hybrid DFT (HSE06) predicts that F₆KLaPb (P3) has an effective mass of electrons of 1.40 m₀.
In the lab, unstrained LiNbO3 (R-3) shows a highest zone-centre phonon of 738 cm⁻¹ (powder, Raman scattering). DFT (r2SCAN) gives ilmenite-type LiNbO3 (R-3) (+2% biaxial strain in the (11-20) plane) (remark: without LO-TO splitting) an ω_max(Γ) of 786 cm-1.
hybrid DFT (HSE06) gives Ag2Al2STeSe2 (C2) (-1% biaxial strain in the (001) plane) a calculated VBM–CBM gap of 2.37 eV.
DFT-LDA predicts that Z phase (CrNTa) has a DOS within ~0.2 eV of EF of 0.361 states/eV per atom.
DFT (r2SCAN) predicts that TaV3N4 (Cmm2) has a calculated VBM–CBM gap of 0.00 eV.
hybrid DFT (HSE06) predicts that wurtzite BP (remark: doubtful: it includes the strain energy of another functional's geometry) has a total energy per atom referenced to the zinc-blende (B3) structure of 12.50 meV/atom.
DFT (PBEsol) gives Au2In2Sb (P-3m1) (-3% uniaxial strain along [11-20]) (remark: doubtful: the k-mesh, or the interpolation on it, may be too coarse) an applied uniaxial stress (σ > 0 for tension) of -0.261 GPa.
rVV10 gives GeScSe₃ (Cmc2₁) ((010) biaxial strain, ε = +1%) a DOS within ~0.2 eV of EF of 0.340 states/eV per atom, a strain energy Es of 1.511 meV/atom and an average in-plane normal stress (+ tensile, − compressive) of 0.960 GPa.
DFT (r2SCAN) gives BaGa₄Pt₃ (P4/mmm) a DOS within ~0.2 eV of EF of 0.427 states/eV per atom.
HSE06+BSE predicts that orthorhombic LaGaO3 (Pnma) (+4.5% shear strain between [001] and [010]) has a real part of the complex refractive index at 589 nm with excitonic effects of 2.171.
DFT (PBEsol) gives Fe6Pt4NiPd (I4/mmm) a net spin moment of 1.61 μ_B/atom.
Measurements on OSiSr3 (Pnma) find a volume of 25.54 Å³/atom (diffraction). BEEF-vdW gives cubic inverse perovskite OSiSr₃ a volume of 26.1 Å^3/atom.
DFT (r2SCAN) gives BrS₄Sb₂Sc (C2/m) (remark: doubtful) an effective mass of electrons of 0.47 m₀.
hybrid DFT (HSE06) predicts that Cd₂O₄Pt (Pbam) (using the Ca₂PtO₄ cell parameters) (remark: without LO-TO splitting) has an ω_max(Γ) of 618 cm-1.
hybrid DFT (HSE06) predicts that Ba₂LaNbO₆ (C2/m) (uniaxial strain ∥ [100]: +1%) has an a of 10.60 Å, a lattice parameter b of 6.070 Å, a lattice constant c of 6.156 Å, a mass density of 6.209 g/cm³, a mean distance to the closest neighbouring atom of 2.172 Å and a minimum first-shell coordination distance d_min of La of 2.379 Å.
SevenNet-0 (machine-learned potential) gives Au₂BiNi₃ (P-6m2) a G_Hill of 31.45 GPa, a modulus of elasticity (Hill average) of 86.59 GPa, a C11 of 163.9 GPa, a C12 of 109.6 GPa, a C13 of 76.18 GPa and a C33 of 199.4 GPa.
PET-MAD-S 1.6 (machine-learned potential) predicts that CdCl₆RbTl (P312) has a volume of 32.7 Å^3/atom.
hybrid DFT (HSE06) predicts that Ta3W2Nb (P4/mmm) (remark: doubtful: it includes the strain energy of another functional's geometry) has a ΔHf of -0.06 eV per atom.
Experiment gives Mg0.5Zn0.5O (alloy) a band gap of 4.5 eV (film, metastable solid solution). MS-B86bl gives MgZnO2 (R3m) (+3.6% biaxial strain in the (10-10) plane) a calculated VBM–CBM gap of 1.61 eV.
In the lab, Au (Fm-3m) shows a plasma energy of 9 eV (Drude, interband term separate). DFT (r2SCAN) predicts that Au (Fm-3m) has a DOS within ~0.2 eV of EF of 0.270 states/eV per atom, a mean magnitude of the group velocity on the Fermi surface of 14.26 10⁵ m/s, a Drude plasma energy ħω_p averaged over directions of 9.140 eV and a mean ρ0 × λ over crystal directions of 8.512 10⁻¹⁶ Ω m².
MACE-MPA-0 (machine-learned potential) predicts that AlNaO₄Sn (I-4) has a B0 of 42 GPa.
PET-MAD-S 1.6 (machine-learned potential) gives MgPtZn (Pm) a lowest zone-center optical phonon frequency (negative if imaginary) of 70.26 cm-1.
r²SCAN+SOC gives Cu₃InMg₃ (R-3m) a volume of 17.5 Å^3/atom.
optB88-vdW gives Ruddlesden-Popper Ba2SnO4 (I4/mmm) (+4.5% shear strain between [001] and [100]) (remark: without LO-TO splitting) an ω_max(Γ) of 590 cm-1.